1. tetragonal InAlP₂ [No. 115], +0.5% uniaxial strain along [110]: GGA-PBE average Poisson strain -0.169 %
2. trigonal W₃NbS₇Se [No. 156], -1% biaxial strain in the (0001) plane: optB88-vdW density of states within about 0.4 eV of the Fermi energy 0.194 states/eV per atom
3. monoclinic W₂Mo₂S₅Te₃ [No. 8], +0.75% biaxial strain in the (010) plane: PBE+D3(BJ) average volume per atom 21.1 Å³/atom
4. trigonal VTaMoC₃ [No. 156]: GGA-PBEsol density 10.08 g/cc, mean nearest-neighbor separation 2.139 angstrom, lattice parameter a 3.053 angstrom, length of lattice vector c 7.427 angstrom, mean bond length between the Mo site and its 6 nearest neighbours 2.169 angstrom
5. NaBS2 [R3m]: PET-OMat-S (machine-learned potential) average volume per atom 18.0 Å³/atom [experimental value: NaBS2 (R-3c): volume = 20.65 Å³/atom (diffraction)]
6. trigonal MgBe₂As₂ [No. 164]: vdW-DF-cx average volume per atom 16.1 Å³/atom
7. Cr2Ti2C3Si [P3m1]: DFT-LDA density of states within about 0.4 eV of the Fermi energy 0.670 states/eV per atom, spin polarization ratio near the Fermi energy 5.36 %, maximum local spin moment 0.401 μ_B
8. Bi2O2Se [I4/mmm]: GGA-PBE average volume per atom 19.1 Å³/atom [experimental value: volume = 18.49 Å³/atom (diffraction)]
9. monoclinic Ru₂GeSi [No. 11]: PET-OMat-S (machine-learned potential) (remark: without LO-TO splitting) highest optical phonon frequency at Γ 384 cm^-1
10. Zn2SnSiO6 [R3]: PBE+U average electron effective mass 0.26 m0
11. CdZnSe2 [R3m]: PBEsol+D3 C33 103.1 GPa, C44 13.26 GPa, Poisson's ratio νH in the Hill approximation 0.380, polycrystalline longitudinal sound velocity 3.907 km/s, polycrystalline shear wave velocity 1.722 km/s, Debye characteristic temperature from elastic data 198.2 K
12. monoclinic Ga₂AlBAs₄ [No. 8]: GGA-PBEsol average volume per atom 20.3 Å³/atom